1. ZrRu$_2$ (space group #227): r2SCAN formation energy per atom -0.36 eV per atom
2. (SF$_6$)(F$_2$) (space group #148), (11$\bar{2}$6) facet: r²SCAN+rVV10 (remark: perhaps lowered by a distortion) surface energy per unit area 0.07 J/m²
3. cuprous oxide (Cu$_2$O) (space group #11): r²SCAN+U+rVV10 magnetic moment per atom 0.00 μ_B/atom
4. carbon dioxide (CO$_2$) (space group #136): HSE06 theoretical VBM–CBM gap 8.43 eV
5. GaSnSbO6 (space group P42nm), (100) surface: r2SCAN surface energy per unit area 1.42 J/m²
6. Cs$_3$In$_2$B$_4$N$_4$ (space group #156): r²SCAN+rVV10 modulus of rigidity 19 GPa, Young's modulus (Y) 46 GPa
7. Sr$_7$V$_4$O$_{17}$(01$\bar{1}$2) surface (space group #166): r²SCAN+rVV10 surface energy per unit area 0.71 J/m²
8. cubic perovskite SrTaO3 (space group Pm-3m): r2SCAN bulk modulus K 201 GPa
9. AlB2-type zirconium diboride (space group #191): r2SCAN cell volume per atom 10.3 Å³ per atom; vs experiment: volume 10.18 Å³/atom (diffraction)
10. silver orthosilicate (Ag$_4$SiO$_4$) (space group #86): HSE06 theoretical VBM–CBM gap 1.85 eV
11. Mg2GeTe4 (space group Pnma): HSE06 theoretical minimum direct band gap 1.24 eV
12. A15 Mo$_3$Sn(310) surface: r2SCAN E$_{vac}$ − E$_F$ 4.29 eV
13. Ag2MgGeSe4 (space group I-4): r²SCAN+rVV10 formation energy per atom -0.52 eV per atom
14. Ba$_7$Sr$_{16}$CaFe$_{16}$N$_{32}$ (space group #1): r2SCAN cell volume per atom 18.7 Å³ per atom
15. Ba3GeO (space group Pnma), (100) surface: r2SCAN (remark: on (100), C next to Ba, H to O) r2SCAN energy of CH$_4$ fragments coadsorbed on neighboring sites 0.53 eV
16. SrZnSn$_2$O$_6$ (space group #137): r²SCAN+rVV10 density 6.71 g/cm^3, formation energy ΔE$_{cp}$ relative to the most competing phases 36 meV per atom, crystal binding energy relative to isolated atoms 4.90 eV per atom